r2SCAN+rVV10+SOC run on In₄P₃As [#6], neutral missing P atom (v_P) (site 1 of 6), supercell size: 32 atoms finished: computed gap between the highest occupied and lowest unoccupied levels = 0.000 eV
HSEsol run on TaNi₆Cu₅ [#10], (001)-oriented surface, d_slab = 6.1 Å (remark: doubtful: it includes the strain energy of another functional's geometry) finished: γ_surf = 1.8 J/m2
SCAN+rVV10 run on V2Mo2Al3 [R-3m], (0001) surface, 18.4 Å film (remark: doubtful: it includes the strain energy of another functional's geometry) finished: γ_surf = 2.4 J/m2
r2SCAN+D3(BJ) run on MgZn₃S₄ [#8], (010)-oriented surface, d_slab = 7.7 Å finished: CBM depth below vacuum = 3.2 eV
PET-OMat-S (machine-learned potential) run on Al2AsSb [R-3m] (remark: without LO-TO splitting) finished: highest Γ-point phonon frequency = 284 cm⁻¹
r²SCAN run on FeRh₃Al₂ [#123], (101)-oriented surface, d_slab = 8.4 Å finished: average nearest-neighbour interatomic distance = 2.492 Å, separation of the film's two opposite outermost atomic planes = 7.197 Å, shortest interatomic distance = 2.435 Å
r2SCAN+D4 run on LiZn2GaO4 [I-42m], Cu substituting for Zn, 1 in 8 finished: total spin moment m_s of the cell = 1 μ_B
r²SCAN run on Mn₃IrSi [#198], (110)-oriented surface, d_slab = 8.8 Å finished: computed band-gap energy = 0.0 eV
PET-OMAD-S (machine-learned potential) run on Ti₄Pd [#139], (101)-oriented surface, d_slab = 9.1 Å finished: γ_surf = 2.0 J/m2
GGA-PBEsol run on ScPd₅S [#123], neutral missing Sc atom (v_Sc), supercell size: 28 atoms finished: electronic density of states near the Fermi level (within about 0.4 eV) = 0.414 states/eV per atom
LAK run on orthorhombic zinc germanium nitride, vanadium at the Ge position, site fraction 1/8 finished: total spin moment m_s of the cell = 1 μ_B, largest on-site spin moment = 0.967 μ_B
GGA-PBEsol run on BaCu₂Al₃ [#63], Ni at the Cu position (Ni_Cu), site fraction 1/8 finished: electronic density of states near the Fermi level (within about 0.4 eV) = 0.317 states/eV per atom
DFT-LDA run on CuCNS [P63mc], Bi substituting for Cu, 1 in 8 (remark: doubtful: it includes the strain energy of another functional's geometry) finished: ΔE_sub = 2.5 eV
r²SCAN run on NaICl₂ [#194] finished: computed band-gap energy = 1.6 eV
HSE run on AgCu4 [C2/m], (001) surface, 12.4 Å film finished: computed band-gap energy = 0.0 eV
r²SCAN run on MgPt₂In [#139], (100)-oriented surface, d_slab = 8.3 Å finished: average nearest-neighbour interatomic distance = 2.712 Å, separation of the film's two opposite outermost atomic planes = 7.045 Å, shortest interatomic distance = 2.601 Å
HSE run on In₂ZrF₆ [#12] finished: shortest interatomic distance = 1.999 Å
HSE run on Sn₃Ge₂Si₂ [#1], Al at the Si position (Al_Si) (next to 3 Ge and 1 Si), site fraction 1/8 finished: computed gap between the highest occupied and lowest unoccupied levels = 0.000 eV
PET-OMAD-S (machine-learned potential) run on Ga₄Al₄AsPSb₆ [#8] finished: G_VRH = 28.30 GPa, aggregate Young's modulus Y (VRH) = 72.12 GPa, highest Gamma-point phonon wavenumber of the calculated cell = 339.6 cm⁻¹, formation energy referenced to the P3m1 phases of Ga₂Al₂AsSb₃ and Ga₂Al₂PSb₃ = -0.564 meV atom⁻¹, Poisson's ratio (Voigt–Reuss–Hill average) = 0.274, Vickers hardness (empirical model) = 4.273 GPa
GGA-PBEsol run on HfZrC [#156], (112̄0)-oriented surface, d_slab = 4.9 Å finished: workfunction = 3.3 eV
r²SCAN run on gamma-silver sulfide iodide finished: length of lattice vector a = 6.918 Å, lattice constant c = 8.551 Å [measured: a = 6.904, c = 8.456 Å (diffraction)]
GGA-PBEsol run on Rh₂Cu₅ [#2], Au at the Cu position (Au_Cu) (next to 8 Cu and 4 Rh), site fraction 1/20 finished: ΔE_sub = 0.1 eV
r²SCAN run on ZrCu₃ [#12], neutral Cu antisite on the Zr site (Cu_Zr) (16-fold site), supercell size: 36 atoms finished: average outward breathing displacement of the defect's nearest neighbours = -0.061 Å, largest atomic shift in the host crystal = 0.262 Å
GGA-PBEsol run on WSTe, neutral W-on-Te antisite in a sheet, 48-atom cell (remark: doubtful) finished: E_vac − E_VBM = 4.9 eV
r²SCAN run on Au2Ni3Sn2 [R-3m], neutral Ni vacancy (14-fold site), 28-atom cell finished: electronic density of states near the Fermi level (within about 0.4 eV) = 0.468 states/eV per atom
HSE run on Sr₂MgAg₃Al₄ [#115], neutral interstitial Ag (Agᵢ), 30 atoms per supercell, pure elements as reference (remark: doubtful: it includes the strain energy of another functional's geometry) finished: ΔE_f = 1.2 eV
r2SCAN+rVV10 run on PbSnSe₂ [#160], nanosheet, 4 layers thick (remark: doubtful) finished: workfunction = 5.5 eV
r²SCAN run on LaGa₂Si₂ [#164] finished: length of lattice vector a = 4.290 Å, lattice constant c = 6.836 Å
GGA-PBEsol run on Mo₃Co₃Al₂ [#155] finished: electronic density of states near the Fermi level (within about 0.4 eV) = 0.883 states/eV per atom
PET-MAD-S 1.6 (machine-learned potential) run on TaW3Mo8 [Immm] finished: softest optical mode frequency at q = 0 (negative if unstable) = 114.5 cm⁻¹
WC run on Ti2Ag5 [I4/mmm], (110) surface, 8.2 Å film finished: workfunction = 3.8 eV
r²SCAN run on Rb₂AgRhCl₆ [#225], (110)-oriented surface, d_slab = 10.5 Å finished: CBM depth below vacuum = 5.6 eV